Simulation summary

At the MACE-MPA-0 (machine-learned potential) level, WNb3 in P4/mmm shows an average volume per atom of 18 Å³ per atom.

At the PET-OMAD-S (machine-learned potential) level, rock-salt magnesium sulfide (P = 5 GPa) (remark: without LO-TO splitting) shows a highest-frequency Γ mode without LO–TO splitting of 296 cm-1. In experiments on MgS (Fm-3m) at ambient pressure, the highest zone-centre phonon is 240 cm⁻¹ (infrared spectroscopy).

At the PBEsol level, moncheite (platinum ditelluride) shows a theoretical density of 10.30 g/cc, an average nearest-neighbor distance ⟨dNN⟩ of 2.695 Å, a cell length a of 4.047 Å, a cell parameter along the c axis of 5.119 Å and a mean Pt-site bond distance (CN = 6) of 2.695 Å. In the lab, PtTe2 (P-3m1) shows a density of 9.8 g/cm³ (CdI2 type, single crystal, slightly Pt-deficient, trace S, hydrostatic weighing) and a = 4.018, c = 5.212 Å (CdI2 type).

At the r2SCAN level, Ta3NbC4 in Cmmm shows an incompressibility of 330 GPa.

At the PBEsol level, tetragonal WTaZr2N2 in P4mm shows an average volume per atom of 14 Å³ per atom.

At the PBEsol level, H-phase AlTi2C ((0001)-plane biaxial strain: +2%) shows a basal-plane resistivity due to electron-phonon scattering at room temperature of 9.111 uOhm cm, a 300 K lattice-scattering resistivity along c of 35.68 uOhm cm, an electron-phonon coupling strength λ of 0.158 and an electron mean free path at room temperature of 15.00 nm. Measurements on unstrained AlTi2C (P63/mmc) find a resistivity of 36 μΩ cm (295 K) and a resistivity of 40 μΩ cm (ceramic).

According to PET-OMAD-S (machine-learned potential), tetragonal palladium sulfide in P42/mmc (remark: without LO-TO splitting) has a highest-frequency Γ mode without LO–TO splitting of 412 cm-1. Measurements on PdS (tetragonal PdS, P42/m) find a highest zone-centre phonon of 400.1 cm⁻¹ (ceramic, 10 K, Raman scattering).

According to r2SCAN+D3(BJ)-ATM, D022 vanadium trialuminide (uniaxial [110] strain of +4.5%) has a mean Fermi velocity ⟨vF⟩ of 2.183 10⁵ m/s, a strain energy per atom of 25.47 meV per atom and an applied uniaxial stress (σ > 0 for tension) of 11.95 GPa.

At the PBEsol level, rutile hafnium oxide shows a mh* (harmonic average over directions) of 1.941 m_e, a Voigt–Reuss–Hill shear modulus of 105.9 GPa, a VRH-averaged elastic modulus E of 275.3 GPa, an elastic constant C11 of 283.3 GPa, an elastic constant C12 of 202.3 GPa and an elastic constant C13 of 157.3 GPa. Experimentally, HfO2 (P21/c) has a shear modulus of 109.2 GPa (powder, sonic resonance at room temperature). Experimentally, HfO2 (monoclinic, P21/c) has a Young's modulus of 240 GPa (298 K).

At the EAM (force field) level, WMoCuAl5 in P4/mmm shows an elastic constant C44 of 44.85 GPa, a Poisson's ratio (Hill) of 0.347, a longitudinal sound velocity vl (polycrystalline) of 4.798 km/s, a speed of sound (shear waves, polycrystal) of 2.324 km/s and an elastic-constant Debye temperature TD of 307.5 K.

At the r2SCAN level, rock-salt scandium monosulfide shows an average volume per atom of 18 Å³ per atom. Experiment gives it a volume of 17.23 Å³/atom (diffraction).

According to PBE, TaNbCo6 in P-6m2 has a formation energy of -0.2 eV per atom.

According to PBE, zinc-blende cadmium telluride has an average volume per atom of 36 Å³ per atom. As measured, it has a volume of 34.01 Å³/atom (diffraction).

At the revTPSS level, merenskyite (palladium ditelluride) shows an average volume per atom of 24 Å³ per atom. Experiment gives it a volume of 23.90 Å³/atom (113 K, diffraction).

At the vdW-DF-C09 level, Pt2Al3 in P-3m1 (-1.5% biaxial strain in the (0001) plane) shows an average DOS within approximately ±0.2 eV of the Fermi level of 0.171 states/eV per atom, a strain energy per atom of 6.488 meV per atom and an average in-plane stress (σxx + σyy)/2 (tensile > 0) of -4.244 GPa.

According to PW91, cubic Al3Rh in Pm-3m has a Poisson's ratio (Hill) of 0.360, a longitudinal sound velocity vl (polycrystalline) of 6.021 km/s, a speed of sound (shear waves, polycrystal) of 2.814 km/s and an elastic-constant Debye temperature TD of 385.7 K.

According to SevenNet-l3i5 (machine-learned potential), rhombohedral calcium cyanamide in R-3m has a Voigt–Reuss–Hill shear modulus of 22.99 GPa, a VRH-averaged elastic modulus E of 62.32 GPa, an elastic constant C11 of 99.93 GPa, an elastic constant C12 of 40.43 GPa, an elastic constant C13 of 51.38 GPa and an elastic constant C33 of 192.4 GPa.

According to r2SCAN, hexagonal CuIr in P-6m2 has an elastic constant C13 of 153.8 GPa, an elastic constant C33 of 384.0 GPa, an elastic constant C44 of 59.57 GPa, an unscreened plasma energy averaged over polarisation directions of 6.121 eV, a basal-plane Drude plasma energy ħω_p of 6.867 eV and an intraband plasma frequency ωp (E ∥ c) of 4.254 eV.

At the PET-MAD-S 1.6 (machine-learned potential) level, trigonal TaSiC2 in P3m1 shows a Voigt–Reuss–Hill shear modulus of 110.5 GPa, a VRH-averaged elastic modulus E of 281.7 GPa, an elastic constant C11 of 366.5 GPa, an elastic constant C12 of 92.45 GPa, an elastic constant C13 of 137.8 GPa and an elastic constant C33 of 421.4 GPa.

At the PBEsol level, HfZr3N4 in I4/mmm shows an average volume per atom of 12 Å³ per atom.

According to rSCAN, rhombohedral InScN2 in R3m has a calculated minimum vertical band gap of 1.715 eV.

At the PBEsol level, cubic mercury telluride in F-43m shows an incompressibility of 42 GPa. In experiments on HgTe (F-43m), the bulk modulus is 42.3 GPa (zincblende).

According to GW (G₀W₀@PBE), half-Heusler FeTaSb in F-43m has a calculated minimum vertical band gap of 1.061 eV.

At the LDA level, atokite (SnPd3) shows a Voigt–Reuss–Hill shear modulus of 70.48 GPa, a VRH-averaged elastic modulus E of 188.8 GPa, an elastic constant C11 of 265.9 GPa, an elastic constant C12 of 160.5 GPa, an elastic constant C44 of 85.67 GPa and a Poisson's ratio (Hill) of 0.339.